r²SCAN predicts that monoclinic silver(II) fluoride (P2_1/c) has a cell volume per atom of 14.7 Å^3/atom. As measured, AgF2 (Pbca) has a volume of 13.59 Å³/atom (diffraction).

LDA gives tetragonal Ba2NbSnO6 (P4/mmm) a cell volume per atom of 13.8 Å^3/atom.

r²SCAN gives KSnP (R3m) a cell volume per atom of 29.6 Å^3/atom.

r²SCAN predicts that tetragonal CaZn2In (P4/mmm) has a cell volume per atom of 21.4 Å^3/atom.

MS-PBEl gives B2 PtAl a cell volume per atom of 14.4 Å^3/atom.

PET-OMAD-S (machine-learned potential) predicts that tetragonal GaAlPBi (P-4m2) has a cell volume per atom of 25.4 Å^3/atom.

PET-OMat-S (machine-learned potential) predicts that tetragonal Sc5Co4Cu (P4/mmm) has a cell volume per atom of 15.6 Å^3/atom.

LDA gives orthorhombic cadmium sulphide (Pmmn) a cell volume per atom of 26.8 Å^3/atom. Experimentally, CdS (F-43m) has a volume of 24.81 Å³/atom (diffraction).

r²SCAN predicts that cubic Mn2CoSn (F-43m) (under biaxial strain of +1% in the (111) plane) has a cell volume per atom of 15.1 Å^3/atom.

HSE06 gives VSnO2 (R-3m) a cell volume per atom of 13.6 Å^3/atom.

PBEsol predicts that cubic Li2SrOsO6 (Fm-3m) has a cell volume per atom of 15.1 Å^3/atom.

PBEsol predicts that monoclinic FeAsTe (P2_1/c) (uniaxial strain ∥ [010]: -1%) has a cell volume per atom of 17.3 Å^3/atom.